formula	symmetry	case	functional	remark	electron work function [eV]	experiment
Fe-Co-Pt compound FeCoPt	Imm2	(100) slab, 6.6 Å film	PBEsol	-	4.62	-
manganese iron boride MnFeB2	-	(100)-oriented slab, about 7 Å thick (on the ordered crystal's own axes)	r2SCAN	doubtful	4.70	-
zirconium tin sulfide ZrSnS4	P2/m	2D form, 3 layers	LDA	-	6.55	-
β-W(111) surface	-	5.5 Å film	r2SCAN	-	4.37	W (Im-3m): work function = 4.47 eV (single crystal, (111) face, clean surface)
C	Fmmm	2D form, 2 layers	rVV10	-	4.33	C (graphene): work function = 4.5 eV (monolayer, neutral graphene)
TaPtAs2Br2	Pm	2D form, 2 layers	PBE	doubtful	4.74	-
tungsten iridium oxide WIrO4	Cmmm	(010) slab, 10.1 Å film	WC	-	5.01	-
C54 TiSi2	Fddd	(001) surface, 10.6 Å film	LDA	-	3.92	TiSi2 (Fddd): work function = 4 eV (approximate mid-value of reported values)
copper thallium selenide Cu2TlSe2	I4/mmm	(101) slab, 7.3 Å film	PBEsol	-	5.25	-
manganese cobalt germanide MnCoGe2	C2/m	(100) slab, 5.5 Å film	LDA	-	4.18	-
Mg-Hg compound MgHg2	-	(001)-oriented slab, about 14 Å thick (on the ordered crystal's own axes)	vdW-DF-C09	-	3.37	-
C14 SrMg2(10-10) surface	-	11.1 Å film	WC	-	2.78	-
Al2CS(11-20) surface	R3m	5.2 Å film	LDA	-	4.65	-
iron selenide FeSe	P4/nmm	2D form, 1 layer	PBE	doubtful	4.32	FeSe (P4/nmm): work function = 5.05 eV (on the (001) face, by laser photoemission, on a cleaved crystal)
D019 Fe3Ga(0001) surface	P6_3/mmc	6.2 Å film	PBEsol	-	4.99	-
calcium antimonide CaSb2	Cmcm	(100) slab, 9.1 Å film	r2SCAN	-	3.67	-
Cu2TeSe	P-6m2	(11-20) surface, 4.1 Å film	PBEsol	-	4.94	-
B32 LiZn(111) surface	-	7.0 Å film	LDA	-	3.03	-
TaS2	R-3m	sheet, 5 layers	vdW-DF2	-	5.49	TaS2 (P63/mmc): work function = 5.6 eV
Si3C	-	(11-20)-oriented slab, about 8 Å thick, with Ge for the outermost Si	PBEsol	-	4.46	-
V-Ni compound VNi2	-	(001)-oriented slab, about 8 Å thick, with Pt for the outermost Ni	r2SCAN	-	5.16	-
Zr2NiZnAl2	C2/m	(010) surface, 5.7 Å film	PBEsol	-	4.15	-
orthorhombic MnP	Pnma	(100) surface, 10.4 Å film	PBE	-	4.86	-
Ru-Ni compound RuNi	C2/m	(100) slab, 16.7 Å film	PBE+D2	-	4.97	-
L10 PdPt(110) surface	-	17.5 Å film	rev-vdW-DF2	-	5.67	-
Ir-Co compound IrCo	R-3m	(11-20) slab, 6.7 Å film	PBE	not the ground state	4.63	-
Ru-Cu-Al compound RuCuAl2	Cmme	(110) slab, 6.5 Å film	PBE	-	4.66	-
cadmium nickel oxide CdNiO2	P3m1	(11-20) slab, 4.9 Å film	PBE	-	4.12	-
Mn2SbBi(11-20) surface	P-6m2	4.2 Å film	PBE	-	4.28	-
ordered TaVTe0.5Se3.5	-	2D form	RPBE	doubtful	4.74	-
Ti2IrCo2Al	Amm2	(010) surface, 7.5 Å film	PBE	-	3.96	-
ordered Hf0.5Ti0.5N(100) surface	P4/nmm	7.8 Å film	PBE	-	3.54	-